HSE06 predicts that orthorhombic RhGaS (space group Pmn21) has a calculated min. direct gap of 1.091 eV.
HSE06 predicts that Mg3AlGaSe6 (space group R3m) has a calculated min. direct gap of 0.519 eV.
r2SCAN predicts that monoclinic CaPb2SnTe4 (space group P2/m) has a calculated min. direct gap of 0.812 eV.
LDA predicts that orthorhombic GaAl2P2N (space group Imm2) has a calculated min. direct gap of 0.781 eV.
LDA predicts that A-type Y2O3 (space group P-3m1) has a calculated min. direct gap of 4.682 eV. In the lab, Y2O3 (Ia-3) shows a band gap of 5.6 eV (approximate).
HSE06 predicts that rhombohedral Ga2Al3N5 (space group R3m) ((0001) biaxial strain, ε = -2.4%) has a calculated min. direct gap of 4.342 eV. As measured, Al0.6Ga0.4N (alloy, wurtzite, P63mc) has a band gap of 4.72 eV (film, 295 K, optical transmission).
HSE06 gives rhombohedral CdZn4Se2Te3 (space group R3m) (constrained to the CdZn4S2Te3 lattice) a calculated min. direct gap of 1.654 eV.
HSE06 gives scheelite-type yttrium orthovanadate (space group I41/a) ((100) biaxial strain, ε = -2%) a calculated min. direct gap of 4.321 eV. In experiments on unstrained YVO4 (I41/amd), the optical gap is 4.0 eV (absorption edge, approximate).
TASK gives tetragonal CsRbHgO2 (space group I4mm) a calculated min. direct gap of 3.656 eV.
PBEsol gives tetragonal TaNbCo2Si2 (space group P-4m2) (ε_biax = +1.5% in the (001) plane, all other strains zero) a calculated min. direct gap of 1.239 eV.
DD-RSH-CAM predicts that Na6OTe2 (space group Fm-3m) has a calculated min. direct gap of 1.958 eV.
AM05 predicts that hexagonal InGaScP3 (space group P63mc) (constrained to the InGaAlP3 lattice) has a calculated min. direct gap of 1.118 eV.
M06-HF predicts that monoclinic magnesium tetraphosphide (space group P21/c) (external pressure of 7.5 GPa) has a calculated min. direct gap of 4.984 eV.
r2SCAN predicts that MgZnSe2 (space group P-4m2) (+2.25% shear strain between [100] and [001]) has a calculated min. direct gap of 2.373 eV.
r2SCAN gives CsRbHOCl (space group P1) (+0.75% biaxial strain in the (001) plane) a calculated min. direct gap of 3.812 eV.
optB86b-vdW gives rhombohedral Sc2OSeF2 (space group R-3m) (constrained to the Lu2OSeF2 lattice) a calculated min. direct gap of 1.663 eV.
GW (G0W0@r2SCAN) gives trigonal zinc(II) sulfide (space group P3m1) (shear strain of +3.6% between the [0001] and [1-100] directions) a calculated min. direct gap of 3.587 eV. Measurements on unstrained ZnS (cubic, F-43m) find a band gap of 3.8 eV (single crystal).
r2SCAN gives Ge2SnN4 (space group R3m) a calculated min. direct gap of 1.459 eV.
HSE06 gives rhombohedral Cd4S2SeTe (space group R3m) a calculated min. direct gap of 0.778 eV.
HSE06 gives orthorhombic Pb3HgSeTe3 (space group Amm2) a calculated min. direct gap of 1.062 eV.
HSE06 gives rhombohedral Mg2InSbO6 (space group R3) a calculated min. direct gap of 4.176 eV.
r2SCAN gives rhombohedral GaAl3As3Bi (space group R3m) a calculated min. direct gap of 0.619 eV.
mTASK gives tetragonal Cu2ZnHfS4 (space group I-42m) ((001) biaxial strain, ε = -0.8%) a calculated min. direct gap of 1.914 eV.
PBEsol gives rhombohedral Mg2PH (space group R-3m) a calculated min. direct gap of 2.644 eV.